Simulation summary

When zinc-blende BeSe (F4̄3m) is calculated with HSE06+D3, the theoretical E_gap is 3.38 eV. Experiment gives it a band gap of 4.2 eV. We ran r2SCAN0 on YInO₃ (P6₃cm) and found that its theoretical E_gap is 4.69 eV. When it is measured, the band gap is 3.8 eV (powder, diffuse reflectance edge). When orthorhombic ZnSb (Pbca) is calculated with PBE0, the theoretical E_gap is 1.11 eV. As measured, it has a band gap of 0.56 eV (298 K, from conductivity slope or optical absorption edge, not stated which). When SmNbO4 (C2/c) is calculated with r2SCANh (remark: 4f levels left out), the theoretical E_gap is 5.07 eV. In experiments on SmNbO4 (C2/c), the band gap is 4.95 eV (monoclinic fergusonite, powder, UV-vis diffuse reflectance). We ran r2SCAN-L on SbSeI (Pnma) and found that its theoretical E_gap is 1.56 eV. In experiments on SbSeI (Pnma), the band gap is 1.7 eV (powder, diffuse reflectance). When beta-Ag₂MoO₄ is calculated with r2SCAN0, the theoretical E_gap is 4.72 eV. Experiment gives Ag2MoO4 (Fd-3m) an optical gap of 3.38 eV (the highest of five samples, the lowest being 3.30 eV, at an unstated temperature, by diffuse reflectance, on a powder). When chalcostibite CuSbS₂ is calculated with HSE06, corrected for spin-orbit coupling, the theoretical E_gap is 1.63 eV. In experiments on CuSbS2 (Pnma), the band gap is 1.4 eV (powder, diffuse reflectance). When Na2Ga2GeS6 (Fdd2) (on the r2SCAN structure) is calculated with r2SCAN with spin-orbit coupling, the theoretical E_gap is 3.25 eV. In the lab, it shows a band gap of 3.29 eV (orthorhombic). We ran r2SCANh on double perovskite Ba₂ZnWO₆ and found that its theoretical E_gap is 4.31 eV. When Li2Mo2O5(SeO3)2 (Pmn21) is calculated with vdW-DF-cx, the theoretical E_gap is 2.42 eV. We ran RPBE on In₄(P₂S₆)₃ (P2₁/c) (remark: it relaxed far from the starting structure) and found that its theoretical E_gap is 1.41 eV. We ran PBE0 on antifluorite Mg₂Ge (Fm3̄m) and found that its theoretical E_gap is 1.11 eV. In the lab, it shows a band gap of 0.54 eV (antifluorite, 298 K). When Cs₂HgSn₃Se₈ (P2₁2₁2₁) (on the r2SCAN+rVV10 structure) is calculated with HSE06, the theoretical E_gap is 1.88 eV. In the lab, it shows a band gap of 1.96 eV (orthorhombic). When sulvanite Cu₃VS₄ is calculated with r2SCANh, the theoretical E_gap is 1.87 eV. In the lab, it shows an optical gap of 1.3 eV (at an unstated temperature, by infrared absorption). When KClO₄ (Pnma) is calculated with HSE06, the theoretical E_gap is 7.90 eV. Experiment gives it a band gap of 6.0 eV (approximate value). When KI (Fm3̄m) is calculated with PBE0, the theoretical E_gap is 5.57 eV. In the lab, it shows a band gap of 6.0 eV (rocksalt). We ran HSE06, corrected for spin-orbit coupling on AgIO₃ (Pca2₁) and found that its theoretical E_gap is 4.02 eV. Experiment gives it a band gap of 3.4 eV (approximate value). When chalcopyrite CdGeP2 (I-42d) (on the r2SCAN structure) is calculated with QSGW, the theoretical E_gap is 1.83 eV. Experiment gives it a band gap of 1.8 eV. We ran HSE06 on Ga4SnS7 (Pc) (on the r2SCAN structure) and found that its theoretical E_gap is 3.24 eV. Experiment gives it a band gap of 3.1 eV. When CsGeB₃O₇ (Pna2₁) (on the r2SCAN structure) is calculated with PBE0, the theoretical E_gap is 7.48 eV. In experiments on it, the band gap is 5.76 eV. We ran HSE06 with spin-orbit coupling on Bi₃O₄Cl (C2/c) (on the r2SCAN structure) and found that its theoretical E_gap is 3.36 eV. In experiments on Bi3O4Cl (C2/c), the optical gap is 2.79 eV (at an unstated temperature, on a powder). When antifluorite K₂Se (on the r2SCAN+rVV10 structure) is calculated with PBEsol-1/2, the theoretical E_gap is 4.03 eV. When Na₃WO₄Cl (P4/nmm) is calculated with PBEsol, the theoretical E_gap is 4.61 eV. We ran G0W0@r2SCAN on 1T-PtS₂ (on the r2SCAN+rVV10 structure) and found that its theoretical E_gap is 1.18 eV. When it is measured, the band gap is 0.7 eV (powder, quoted from Hulliger). When SnGeS₃ (P2₁/c) is calculated with HSEsol, the theoretical E_gap is 2.15 eV. Experimentally, it has a band gap of 2.23 eV. When Ce₃Ga₃Ge₂O₁₀S₃ (P6̄2c) is calculated with PBE0, the theoretical E_gap is 3.88 eV. When hexagonal La₂O₂S (P3̄m1) (on the r2SCAN structure) is calculated with B3LYP, the theoretical E_gap is 4.53 eV. When B1 LiBr is calculated with rev-vdW-DF2, the theoretical E_gap is 4.98 eV. As measured, it has an optical gap of 7.2 eV (lowest absorption peak). We ran r2SCANh on skutterudite CoAs₃ and found that its theoretical E_gap is 0.62 eV. When CoAs3 (Im-3) is measured, the band gap is 0.18 eV (skutterudite, polycrystal, hot-pressed, thermal gap from resistivity). When green phase BaTm₂CuO₅ is calculated with r2SCAN0 (remark: 4f levels left out), the theoretical E_gap is 5.28 eV. When Cd₁₂Ge₁₇B₈O₅₈ (P4̄) (on the r2SCAN structure) is calculated with HSE06, the theoretical E_gap is 3.80 eV. When Cd12Ge17B8O58 (phase not stated) is measured, the band gap is 4.27 eV (powder). We ran HSE06 on rutile TiO₂ (on the r2SCAN structure) and found that its theoretical E_gap is 3.38 eV. When it is measured, the band gap is 3.05 eV (rutile).